When a MgCd3S3Se(010) slab in Cm (10.3 Å thin film) is calculated with r²SCAN, the computed smallest direct gap is 2.291 eV.

When a (001) thin film of NaP (thickness ≈ 10 Å, Li substituted for the outermost Na) is calculated with GGA-PBEsol, the computed smallest direct gap is 1.370 eV.

We ran HSE on a BaMgAsH(11-20) slab in P3m1 (6.8 Å thin film) and found that its computed smallest direct gap is 2.374 eV.

We ran r²SCAN+rVV10 on a sheet of Hf2SnSe5Te in Cm (2 layers) (remark: doubtful: the gap is so narrow that the bands may be crossed or inverted) and found that its computed smallest direct gap is 0.929 eV.

When Rb2CaSn2Se4 in C2/m is calculated with BLYP, the computed smallest direct gap is 0.948 eV.

We ran HSE on a Ba3MoO6(010) slab in C2/m (9.1 Å thin film) (remark: doubtful: the cells may differ in a second way, such as a distortion that only some of them made, so their differences needn't come from the stated change) and found that its computed smallest direct gap is 3.079 eV.

When a (010) thin film of Cu2SiS3 (thickness ≈ 11 Å, indices referred to the ordered cell) is calculated with HSE, the computed smallest direct gap is 1.280 eV.

When a Sc2CrH6(111) slab in Fm-3m (3.7 Å thin film) is calculated with HSE, the computed smallest direct gap is 1.485 eV.

When the (110) surface of CaZn2Sb2 in Amm2 (12.2 Å film) is calculated with optPBE-vdW (remark: doubtful: the cells may differ in a second way, such as a distortion that only some of them made, so their differences needn't come from the stated change), the computed smallest direct gap is 0.570 eV. In experiments on bulk CaZn2Sb2 (P-3m1), the band gap is 0.26 eV (polycrystal, thermal gap from the Seebeck maximum).

We ran HSE on an ordered PbSe0.5Te0.5(100) slab in Pmn21 (9.1 Å thin film) and found that its computed smallest direct gap is 1.426 eV. Experiment gives bulk PbSe0.5Te0.5 (alloy, Fm-3m) a band gap of 0.3 eV (300 K, optical gap).

When a SrInAlTe4(100) slab in P4/nbm (8.2 Å thin film) is calculated with HSE12, the computed smallest direct gap is 2.571 eV.

We ran r²SCAN on the (010) surface of Ga2S2Te in Cc (10.4 Å film) and found that its computed smallest direct gap is 1.214 eV.